First-principles data

K2Li4BiSb [Pmm2, #25], -1.5% [001] uniaxial strain
functional: HSE06
cell length a: 4.800 angstrom
cell parameter along the b axis: 7.202 angstrom
lattice parameter c: 6.501 angstrom
crystal density: 3.227 g/cm^3
mean nearest-neighbor separation: 2.965 angstrom
shortest bond length from K to its first coordination sphere: 3.465 angstrom

Ag2HgSiTe4 [Pmn21, #31]
functional: PBEsol
cell length a: 8.768 angstrom
cell parameter along the b axis: 7.630 angstrom
lattice parameter c: 7.297 angstrom
crystal density: 6.496 g/cm^3
mean nearest-neighbor separation: 2.613 angstrom
average distance d_avg from Te to the 4 nearest atoms: 2.713 angstrom

Hf2ZrTiSe8 [C2/m, #12]
functional: r2SCAN+rVV10
cell length a: 12.33 angstrom
cell parameter along the b axis: 7.432 angstrom
lattice parameter c: 8.908 angstrom
crystal density: 6.352 g/cm^3
mean nearest-neighbor separation: 2.618 angstrom
lattice parameter β (conventional cell): 133.8 degrees

Ag4S3O3 [P1, #1], -2% biaxial strain parallel to (100)
functional: r2SCAN
cell length a: 4.363 angstrom
cell parameter along the b axis: 5.823 angstrom
lattice parameter c: 7.181 angstrom
crystal density: 5.710 g/cm^3
mean nearest-neighbor separation: 2.112 angstrom
shortest bond length from Ag to its first coordination sphere: 1.988 angstrom

Ag3PS4 [Pmn21, #31], +0.5% biaxial strain parallel to (001)
functional: HSE06
cell length a: 7.790 angstrom
cell parameter along the b axis: 6.916 angstrom
lattice parameter c: 6.565 angstrom
crystal density: 4.533 g/cm^3
mean nearest-neighbor separation: 2.241 angstrom
shortest bond length from P to its first coordination sphere: 2.047 angstrom
experimental value: Ag3PS4 (Pmn21): a = 7.638, b = 6.853, c = 6.498 Å (single crystal, 296 K, single-crystal XRD, on the paper's own axes)

Nb2PtAl3 [Cmmm, #65], +1% biaxial strain parallel to (001)
functional: r2SCAN
cell length a: 3.671 angstrom
cell parameter along the b axis: 12.39 angstrom
lattice parameter c: 4.231 angstrom
crystal density: 7.972 g/cm^3
mean nearest-neighbor separation: 2.734 angstrom
shortest bond length from Pt to its first coordination sphere: 2.709 angstrom

InAl3O6 [Cm]
functional: HSE06
cell length a: 12.26 angstrom
cell parameter along the b axis: 3.036 angstrom
lattice parameter c: 5.800 angstrom
crystal density: 4.605 g/cm^3
mean nearest-neighbor separation: 1.814 angstrom
lattice parameter β (conventional cell): 102.8 degrees

BiInS3 [P21/m, #11]
functional: r2SCAN
cell length a: 6.606 angstrom
cell parameter along the b axis: 3.899 angstrom
lattice parameter c: 10.01 angstrom
crystal density: 5.410 g/cm^3
mean nearest-neighbor separation: 2.646 angstrom
lattice parameter β (conventional cell): 90.33 degrees

B3N2P [Imm2, #44], +2.4% biaxial strain parallel to (100)
functional: PBEsol
cell length a: 2.755 angstrom
cell parameter along the b axis: 8.598 angstrom
lattice parameter c: 4.034 angstrom
crystal density: 3.176 g/cm^3
mean nearest-neighbor separation: 1.674 angstrom
shortest bond length from P to its first coordination sphere: 1.864 angstrom

CaNb2O6 [C2/m]
functional: r2SCAN
cell length a: 9.993 angstrom
cell parameter along the b axis: 3.816 angstrom
lattice parameter c: 7.229 angstrom
crystal density: 4.310 g/cm^3
mean nearest-neighbor separation: 1.914 angstrom
lattice parameter β (conventional cell): 115.9 degrees
experimental value: CaNb2O6 (Pbcn): density = 4.72 g/cm³

LiTiPdAl [F-43m, #216]
functional: r2SCAN
cell length a: 6.125 angstrom
crystal density: 5.441 g/cm^3
mean nearest-neighbor separation: 2.652 angstrom

In2Sb2S3Se3 [R3m, #160], -2% biaxial strain parallel to (0001)
functional: r2SCAN+D3(BJ)
cell length a: 3.856 angstrom
lattice parameter c: 56.65 angstrom
crystal density: 5.507 g/cm^3
mean nearest-neighbor separation: 2.663 angstrom
shortest bond length from Sb to its first coordination sphere: 2.638 angstrom
maximum first-shell bond length around antimony: 2.973 angstrom

Cd5SeTe4 [R3m, #160], -2% biaxial strain parallel to (0001)
functional: HSE06
cell length a: 4.492 angstrom
lattice parameter c: 57.00 angstrom
crystal density: 5.759 g/cm^3
mean nearest-neighbor separation: 2.763 angstrom
shortest bond length from Te to its first coordination sphere: 2.800 angstrom
maximum first-shell bond length around tellurium: 2.839 angstrom

Cu3Au2Sn [C2/m, #12], -2% biaxial strain parallel to (010)
functional: r2SCAN
cell length a: 8.725 angstrom
lattice parameter c: 6.300 angstrom
crystal density: 12.52 g/cm^3
mean nearest-neighbor separation: 2.632 angstrom
shortest bond length from Au to its first coordination sphere: 2.625 angstrom
maximum first-shell bond length around gold: 3.137 angstrom

Ba6Se3TeS2 [C2/m, #12], -3% biaxial strain parallel to (001)
functional: r2SCAN
cell length a: 14.38 angstrom
cell parameter along the b axis: 6.472 angstrom
lattice parameter c: 9.585 angstrom
crystal density: 4.919 g/cm^3
mean nearest-neighbor separation: 3.203 angstrom
shortest bond length from Se to its first coordination sphere: 3.236 angstrom

Rh2PdSi2 [P4/mbm, #127]
functional: r2SCAN
cell length a: 6.921 angstrom
lattice parameter c: 2.787 angstrom
crystal density: 9.163 g/cm^3
mean nearest-neighbor separation: 2.474 angstrom